## GaTc3Th2 (R-3m, rhombohedral)
PBEsol results
cell volume per atom: 19 Å³/atom

## GaSe (C2/m)
r²SCAN+rVV10 results
cell volume per atom: 27 Å³/atom
experiment: GaSe (P63/mmc): volume 24.24 Å³/atom (diffraction)